Formula; Symmetry; System; Method; Remark; Result; experiment
Ga2 In1 Sb3; P3m1, No. 156; (11-20)-oriented surface, film 4.4 angstroms in thickness; revPBE+D3; doubtful: it includes the strain energy of another functional's geometry; surface formation energy 0.53 J m⁻²; -
Zr2Se3S; Cm; -; PBE+D3(BJ); -; "lattice constant a 13.54 Å; unit-cell edge length b 3.709 Å; unit-cell parameter c 6.412 Å; density 5.287 g/cm3; average nearest-neighbor distance 2.614 Å; ∠(a, c) of the conventional cell 118.3 deg"; -
Ge1 N4 Si2; P21/m, No. 11; (010)-oriented surface, film 7.4 angstroms in thickness; revPBE+D3(BJ); -; VBM depth below vacuum 5.52 eV; -
FeCoPt2; Pmmm; -; EAM (force field); -; bulk elastic modulus 224 GPa; -
Nb2 Ru2 Ta1 W1; P4mm, No. 99; Bi_Ta, 1-in-4 replacement; GGA-PBEsol; -; near-Fermi-level density of states (DOS, window half-width ≈ 0.4 eV) 0.832 states/eV per atom; -
zinc-blende GaP; -; -; LDA; -; "polycrystalline longitudinal elastic wave velocity vl 6.176 km/s; transverse sound velocity vt of the polycrystalline aggregate 3.605 km/s; Debye temperature ΘD from the average sound velocity 439.5 K"; longitudinal speed of sound 6.32 km/s (298 K), transverse speed of sound 3.75 km/s, Debye temperature 445 K (cubic, 300 K)
Pt3In2; P63/mmc; (0001) surface, 6.9 Å film; GGA-PBEsol; -; surface formation energy 1.14 J m⁻²; -
Al7 Co1; P2/m, No. 10; (110)-oriented surface, film 9.6 angstroms in thickness; GGA-PBEsol; doubtful; near-Fermi-level density of states (DOS, window half-width ≈ 0.2 eV) 0.443 states/eV per atom; -
Cd1 Ge2 Li2 Sn1; R3m, No. 160; neutral V_Cd, 24 atoms/cell; GGA-PBEsol; -; near-Fermi-level density of states (DOS, window half-width ≈ 0.4 eV) 0.235 states/eV per atom; -
Ge1 Si5; P3m1, No. 156; -; GGA-PBE; -; "computed max. energy gap near EF 0.346 eV; computed E_gap (HOMO-LUMO) 0.346 eV"; -
Cu2 Ti1 Zr1; P4/mmm, No. 123; -; MACE-MPA-0 (machine-learned potential); -; enthalpy of formation -0.09 eV per atom; -
Ge1 In2 Sc2 Se8 Sn1; C222, No. 21; -; GGA-PBEsol; -; volume 24.3 A^3/atom; -
S6 Sn2 Ta1; P-3m1, No. 164; neutral Sn_S (site 1 of 3), supercell size: 36 atoms, reference: pure elements; PET-MAD-S 1.6 (machine-learned potential); doubtful: it includes the strain energy of another functional's geometry; defect formation enthalpy ΔHf 2.70 eV; -
Mg5ZnO6; C2/m; -; HSE06; -; "computed max. energy gap near EF 5.598 eV; computed E_gap (HOMO-LUMO) 5.598 eV"; -
Mo2 Nb1 Ta1; I4/mmm, No. 139; neutral V_Nb, (001) biaxial strain ε = -3%, 32-atom cell, relative to the pure elements; GGA-PBEsol; -; defect formation enthalpy ΔHf 4.26 eV; -
Mo4SSeTe6; -; neutral Te-on-Mo antisite (next to 2 Mo, 1 Se and 5 Te) in a sheet, 24-atom cell; GGA-PBEsol; doubtful; vacuum work function 4.71 eV; -
antifluorite Mg2Sn; Fm-3m; (111) surface, 3.9 Å film; PBE+D3(BJ); -; electron affinity χ 3.44 eV; -
Mn1 Ni1 Te2; P-3m1, No. 164; (10-10)-oriented surface, film 3.5 angstroms in thickness; MACE-MPA-0 (machine-learned potential); -; surface formation energy 0.34 J m⁻²; -
Zn2SeTe; P3m1; (11-20) surface, 4.2 Å film; GGA-PBE; -; VBM depth below vacuum 5.79 eV; -
zinc-blende SiGe; -; (110)-oriented surface, 6.0 Å thick hydrogen-passivated film; PW91; doubtful: it includes the strain energy of another functional's geometry; E_surf with the bulk solid and H2 molecules as reference states 0.100 J m⁻²; -
In1 N6 Sc3 Y2; Pm, No. 6; neutral V_N (site 6 of 6), 36 atoms/cell; GGA-PBE; doubtful: the moment doesn't fit the electron count, so bands are partly filled on this k-mesh; "net μ_spin per cell 0.852 Bohr magnetons; maximum local spin moment 0.056 Bohr magnetons"; -
As1 B1; P63/mmc, No. 194; 2D sheet, 2 ML; r²SCAN; -; electron affinity χ 4.70 eV; -
w-AlN; -; neutral V_N, supercell of 36 atoms, under aluminum-rich conditions; GGA-PBEsol; -; defect formation enthalpy ΔHf 3.10 eV; -
C1 In3 N3 Zr1; Pm-3m, No. 221; -; GGA-PBEsol; -; volume 12.7 A^3/atom; -
SiS2-type BeBr2; -; -; HSE06@PBE; -; "computed max. energy gap near EF 6.527 eV; computed E_gap (HOMO-LUMO) 6.527 eV"; -
Ge1 Nb1 Ni2; Pmmn, No. 59; (100)-oriented surface, film 8.0 angstroms in thickness; GGA-PBEsol; doubtful: it includes the strain energy of another functional's geometry; surface formation energy 2.40 J m⁻²; -
CaMnCoP2; I-4m2; (100) surface, 7.6 Å film; rev-vdW-DF2; doubtful; vacuum work function 4.34 eV; -
Na1 Sn5; P-421m, No. 113; W_Na, 1-in-4 replacement; MACE-MPA-0 (machine-learned potential); -; substitution energy 3.72 eV; -
CsLiBrCl; P4/nmm; -; revPBE+D3(BJ); -; effective mass of electrons 0.40 m_e; -
cuprite-type Au2O; -; neutral V_O, supercell of 24 atoms, under gold-rich conditions; SevenNet-0 (machine-learned potential); -; defect formation enthalpy ΔHf 0.48 eV; -
B20 MnSi; P213, No. 198; -; GGA-PBE; -; volume 11.5 A^3/atom; volume 11.82 Å³/atom (diffraction)
Hf1 O6 Ru1 Sr2; I4/m, No. 87; -; LAK; doubtful: it includes the strain energy of another functional's geometry; enthalpy of formation -2.95 eV per atom; -